{"compound": "AgI", "system": "2D slab", "method": "PBEsol", "a [Å]": 4.322, "average nearest-neighbor distance ⟨d_NN⟩ [Å]": 2.856, "geometric thickness (center to center of the outermost atoms) [Å]": 3.733}
{"compound": "Ag23Eu6P", "space_group": "Fm-3m, #225", "method": "PBE+U", "a [Å]": 13.82}
{"compound": "BiAu2", "space_group": "P63/mmc, #194", "system": "external pressure of 0.5 GPa", "method": "PBEsol", "a [Å]": 5.056, "unit cell dimension c [Å]": 5.752, "theoretical density [g/cc]": 15.73, "average nearest-neighbor distance ⟨d_NN⟩ [Å]": 2.876, "shortest Au nearest-neighbour distance [Å]": 2.876, "longest Au bond length in the first coordination shell [Å]": 3.254, "experiment": "BiAu2 (maldonite, Fd-3m) at ambient pressure: density 15.891 g/cm³ (X-ray density)"}
{"compound": "orthorhombic CaCl2", "space_group": "Pnnm, #58", "system": "+2% equibiaxial strain in (100)", "method": "PBEsol", "a [Å]": 6.026, "lattice constant b [Å]": 6.530, "unit cell dimension c [Å]": 4.208, "theoretical density [g/cc]": 2.226, "average nearest-neighbor distance ⟨d_NN⟩ [Å]": 2.726, "shortest Cl nearest-neighbour distance [Å]": 2.726, "experiment": "CaCl2 (Pnnm): a = 6.261, b = 6.429, c = 4.167 Å (298 K, X-ray powder diffraction, on the paper's own axes); unstrained CaCl2 (Pnnm): density 2.16 g/cm³ (298 K)"}
{"compound": "ordered SnS1.5Se0.5", "system": "2D slab, uniaxially strained by +3% along a shortest lattice vector", "method": "r2SCAN", "a [Å]": 3.825, "lattice constant b [Å]": 12.75, "average nearest-neighbor distance ⟨d_NN⟩ [Å]": 2.574, "geometric thickness (center to center of the outermost atoms) [Å]": 3.226, "shortest Se nearest-neighbour distance [Å]": 2.686, "longest Se bond length in the first coordination shell [Å]": 2.713}
{"compound": "NaCl-type InAs", "method": "PBE", "a [Å]": 5.751, "theoretical density [g/cc]": 6.626, "average nearest-neighbor distance ⟨d_NN⟩ [Å]": 2.875, "experiment": "InAs (F-43m): density 5.68 g/cm³ (300 K)"}
{"compound": "Ga4InP4Sb", "space_group": "R3m, #160", "system": "ε_[0001] = +0.5%, uniaxial", "method": "PBEsol", "a [Å]": 3.999, "unit cell dimension c [Å]": 49.42, "theoretical density [g/cc]": 4.654, "average nearest-neighbor distance ⟨d_NN⟩ [Å]": 2.403, "shortest In nearest-neighbour distance [Å]": 2.499, "longest In bond length in the first coordination shell [Å]": 2.548}
{"compound": "TiO2", "space_group": "Pnma, #62", "system": "+4.5% equibiaxial strain in (010)", "method": "PBEsol", "a [Å]": 6.180, "lattice constant b [Å]": 3.589, "unit cell dimension c [Å]": 9.435, "theoretical density [g/cc]": 2.535, "average nearest-neighbor distance ⟨d_NN⟩ [Å]": 1.841, "shortest O nearest-neighbour distance [Å]": 1.805, "experiment": "unstrained TiO2 (rutile, P42/mnm): density 4.1 g/cm³ (powder)"}